DFT results

TiNiPd2 [P4/mmm], at 6 GPa by DFT-HSE06 -> density of electronic states g(E) within roughly 0.2 eV on either side of the Fermi level 0.265 states/eV per atom, average Fermi velocity 3.280 10⁵ m/s
Te₂Se [R3m], under 1.5 GPa by r2SCAN+D3(BJ) (remark: without LO-TO splitting) -> ω_max(Γ) 209 cm^-1
CsCuCdS2 [Cmme] by DFT-r2SCAN -> volume 27.3 Å3/atom
MgTaRh₂ [I4/mmm] by DFT-PBEsol (remark: without LO-TO splitting) -> ω_max(Γ) 330 cm^-1
ordered InP₀.₂Sb₀.₈ [R3m], biaxially strained by -3% in the (0001) plane by DFT-r2SCAN -> volume 31.9 Å3/atom
NbZnPt₂ [P4/mmm] by PET-OMat-S (machine-learned potential) -> volume 15.8 Å3/atom
GaAl₃P₃Sb [Pmm2] by DFT-PBEsol (remark: doubtful) -> average high-frequency dielectric constant 10.07, direction-averaged n(0) 3.173
ZrTaMn₂ [Cmmm] by SevenNet-l3i5 (machine-learned potential) -> volume 15.7 Å3/atom
Ti₂Mo₂N₃ [I4/mmm] by DFT-r2SCAN -> E_form -1.20 eV atom⁻¹
rhombohedral trinickel carbide by SevenNet-l3i5 (machine-learned potential) -> lowest optical-branch frequency at the BZ center (negative for an imaginary mode) 121.3 cm^-1
RbBr2 [I4/mmm] by DFT-HSE06 -> calculated band gap E_g 3.33 eV
NbRu₃ [Pm-3m], at the lattice parameters of NbNi₃ by MS2 -> calculated band gap E_g 0.00 eV [experiment: unstrained NbRu3 (phase not stated): band gap = 0 eV (a metal, no gap)]
MnFeAl₂ [P4/mmm], biaxially strained by +1% in the (100) plane by DFT-r2SCAN -> net spin moment 1.31 μB per atom [experiment: unstrained MnFeAl2 (alloy, Pm-3m): saturation moment per atom = 0.44 μB (2 K, SQUID)]
WMo₂Cr [F-43m], biaxially strained by -0.75% in the (001) plane by MACE-MPA-0 (machine-learned potential) -> volume 14.7 Å3/atom
Hf₃C₂ [R-3m] by DFT-PBEsol -> product of resistivity and electron mean free path along the c direction 28.41 10⁻¹⁶ Ω m²
MnAl5 [P-62m], +1.5% biaxial strain in the (0001) plane by DFT (LDA) -> lowest optical-branch frequency at the BZ center (negative for an imaginary mode) 173.7 cm^-1